{"compound": "BiSbSe2Te", "space_group": "P2/m", "method": "SevenNet-0+D3(BJ) (machine-learned potential)", "remark": "without LO-TO splitting", "highest-frequency Γ mode without LO–TO splitting [cm⁻¹]": 174, "experiment": "BiSbSe2Te (alloy, R-3m): highest zone-centre phonon = 186.6 cm⁻¹ (5 K, Raman)"}
{"compound": "tetragonal ordered Hf0.75Zr0.25O2", "space_group": "I-42m, #121", "system": "neutral missing Hf atom (site 2 of 2), 48-atom supercell, referenced to the pure elements", "method": "MACE-MPA-0+D3(BJ) (machine-learned potential)", "ΔE_f [eV]": 16.55}